{"formula": "Ru2ZnGe", "sg": "No. 123", "xc": "DFT (PBE)", "volume [Å³/atom]": 13.9}
{"formula": "AlFeCoNi", "sg": "No. 139", "xc": "EAM (force field)", "volume [Å³/atom]": 12.2}
{"formula": "Zr3WRu2Si3", "sg": "No. 38", "xc": "PET-OMat-S (machine-learned potential)", "volume [Å³/atom]": 16.3}
{"formula": "GeHf2O6", "sg": "C222", "xc": "DFT (PBE)", "volume [Å³/atom]": 22.6}
{"formula": "GaAlAs2", "sg": "No. 160", "xc": "DFT (r2SCAN)", "volume [Å³/atom]": 22.8}
{"formula": "L10 NiPd", "sg": "P4/mmm", "xc": "PET-OMat-S (machine-learned potential)", "volume [Å³/atom]": 13.2}
{"formula": "A-type Lu2O3", "sg": "No. 164", "xc": "PET-OMat-S+D3(BJ) (machine-learned potential)", "volume [Å³/atom]": 12.4, "experiment": "Lu2O3 (I213): volume = 13.94 Å³/atom (diffraction)"}
{"formula": "ZrTiS4", "sg": "No. 7", "xc": "PET-MAD-S 1.6 (machine-learned potential)", "volume [Å³/atom]": 18.8}